Computed values

| crystal | space group | case | theory | remark | atomic volume [Å³/atom] | expt. |
|---|---|---|---|---|---|---|
| intermetallic WCo₃PtNi₃ | P4̄m2 | under uniaxial strain of +2% in the [110] direction | CHGNet 0.3.0 (machine-learned potential) | - | 12.0 | - |
| Zr6NiTe2 | P-62m | - | RPBE | - | 21.8 | - |
| Zn2SSe | P-4m2 | +1.5% biaxial strain in the (001) plane | GGA-PBEsol | - | 20.9 | - |
| copper peroxide | Fd3̄m | pressure: 8 GPa | SevenNet-0 (machine-learned potential) | - | 10.8 | CuO2 (Fmmm) at ambient pressure: volume = 18.93 Å³/atom (diffraction) |
| B2 nickel monoaluminide | Pm3̄m | -0.8% biaxial strain parallel to (110) | PET-MAD-S 1.6 (machine-learned potential) | - | 11.6 | unstrained NiAl (Pm-3m): volume = 11.96 Å³/atom (diffraction) |
| Hf3Zr3Si2O16 | C2 | - | MACE-MPA-0+D3(BJ) (machine-learned potential) | - | 10.8 | - |
| antiperovskite Ca₃OSn | - | - | revPBE+D3(BJ) | - | 21.7 | volume = 22.59 Å³/atom (diffraction) |
| PtPdSi | F-43m | -1.5% biaxial strain in the (001) plane | PET-MAD-S 1.6 (machine-learned potential) | - | 15.2 | - |
| As₃In₄Sb | Pmm2 | - | PET-OMat-S (machine-learned potential) | - | 31.3 | - |
| rhenium hexachloride | R3̄ | under uniaxial strain of -3% in the [0001] direction | DFT-LDA | doubtful | 20.9 | - |
| 2H-silicon carbide | - | -0.8% biaxial strain parallel to (101̄0) | Tersoff (force field) | - | 9.7 | unstrained SiC (P63mc): volume = 10.34 Å³/atom (diffraction) |
| MnO₃Sb | R3m | -1% biaxial strain parallel to (0001) | MACE-MPA-0 (machine-learned potential) | - | 13.1 | - |
| MgPbSSe | R3m | pressure: 2 GPa | PW91 | - | 26.8 | - |
| zirconium molybdenum silicide (ZrMoSi₄) | P2 | +0.8% biaxial strain parallel to (010) | r2SCAN meta-GGA | - | 15.0 | - |
| CdZnO2 | P4/mmm | - | rVV10 | - | 12.6 | - |
| AsIn₂N | P4̄m2 | - | PBE+D3(BJ) | - | 21.7 | - |